spinel MgGa2O4 was studied in r2SCAN+D3(BJ)-ATM, where its calculated energy gap equals 4.2 eV.
Mg2HfZrPt4 (P4/mmm) was studied in PBEsol, where its frequency of the lowest Γ-point optical mode (negative values denote imaginary frequencies) equals 47.49 cm-1.
Within r2SCAN+SOC, RuCu (P4mm) is found to have a calculated energy gap of 0.0 eV.
TiSi2C3 (P3m1, No. 156) was studied in HISS, where its calculated energy gap equals 1.8 eV.
Within Hartree-Fock+SOC, Mg2SnO4 (C2/m) is found to have an atomic volume of 12 Å3/atom.
Ca2AlVO6 (Fm-3m) was studied in N12 (remark: doubtful), where its directional harmonic mean hole mass ⟨1/m_h*⟩⁻¹ equals 1.116 m_e.
Within rev-vdW-DF2, Zr2CoSi2 (C2/m, No. 12) (under uniaxial strain of -3% in the [100] direction, other dimensions fixed) is found to have a density of states N(E) averaged over approximately E_F ± 0.2 eV of 0.685 states/eV per atom.
HfNbF6 (Fm-3m, No. 225) was studied in SevenNet-l3i5 (machine-learned potential), where its atomic volume equals 19 Å3/atom.
Within PBEsol, KNa2PO4 (I-42m) is found to have a formation energy from the elements of -2.3 eV per atom.
Within PBEsol, MgPbCdZnTe4 (P2/m, No. 10) is found to have a frequency of the lowest Γ-point optical mode (negative values denote imaginary frequencies) of -30.14 cm-1.
Within r2SCAN, SrMgAuSiGe (C2221, No. 20) is found to have a formation energy from the elements of -0.6 eV per atom.
Zr2TaRu6In3 (Cmmm, No. 65) was studied in HSE06, where its B_0 equals 204 GPa.
Within HSE06, ZrTaSi (Fmmm, No. 69) is found to have a calculated energy gap of 0.0 eV.
Within PBEsol, YTaC2 (R-3m) is found to have a ρ(300 K) of 27 μΩ·cm.
Ba2InO3Cl (P4/nmm) was studied in MACE-MPA-0 (machine-learned potential), where its atomic volume equals 20 Å3/atom.
TaRu5Al4 (P4/mmm, No. 123) was studied in r2SCAN, where its atomic volume equals 14 Å3/atom.
ZrTiS4 (Imma) was studied in PET-OMAD-S (machine-learned potential), where its formation energy from the elements equals -1.5 eV per atom.
Within PBEsol+SOC, PtNi2Cu3 (P-6m2, No. 187) is found to have a density of states N(E) averaged over approximately E_F ± 0.2 eV of 0.781 states/eV per atom.
Within PET-OMat-S (machine-learned potential), BaLuPd2P2 (P-3m1, No. 164) is found to have a B_0 of 87 GPa.
Ti3Si2 (P4/mbm) was studied in r2SCAN, where its formation energy from the elements equals -0.8 eV per atom.
Within PBEsol, ordered CdTe0.5S0.5 (P-4m2, No. 115) is found to have an atomic volume of 29 Å3/atom.
CdSnO3 (R3c) was studied in LDA, where its average electron effective mass equals 0.15 m_e.
ordered Hf0.5Ti0.5N (Pmma, No. 51) was studied in PET-OMAD-S (machine-learned potential), where its formation energy from the elements equals -1.9 eV per atom.
In the lab, NaSbTe2 (alloy, Fm-3m) shows a band gap of 0.47 eV. Within r2SCANh, NaSbTe2 (R-3m, No. 166) is found to have a calculated min. direct gap of 1.649 eV.
Within HSE06, ZrSiO4 (I41/amd, No. 141) is found to have a calculated min. direct gap of 6.769 eV.
Within HSE06, La2PTe (P4/mmm) is found to have a calculated energy gap of 0.0 eV.
Ga3AlN2As2 (Cm, No. 8) was studied in r2SCAN, where its atomic volume equals 16 Å3/atom.
Within PBEsol+DMFT, Zr2VC3 (Immm, No. 71) (fixed Zr2TiC3 cell) is found to have a largest long-lived d-shell local moment in the paramagnetic state of 0.186 μ_B, a max. d-shell μ_inst of 1.758 μ_B and a ratio of the quasiparticle effective mass to the band mass of 1.148.
Within HSE06, LaNiCu2 (R-3m) (remark: doubtful: it includes the strain energy of another functional's geometry) is found to have a formation energy from the elements of -0.1 eV per atom.
Within r2SCAN, InGaAl2Sb4 (P-4m2, No. 115) is found to have a directional harmonic mean hole mass ⟨1/m_h*⟩⁻¹ of 0.129 m_e.
As measured, Mg0.5Zn0.5O (alloy, P63mc) has a band gap of 4.5 eV (film). ordered Mg0.5Zn0.5O (P-4m2, No. 115) ((001)-plane biaxial strain: +2%) was studied in B3LYP, where its calculated min. direct gap equals 3.869 eV.
Within PBEsol+DMFT, LiHfRhSn (F-43m, No. 216) is found to have a largest long-lived d-shell local moment in the paramagnetic state of 0.014 μ_B and a max. d-shell μ_inst of 1.185 μ_B.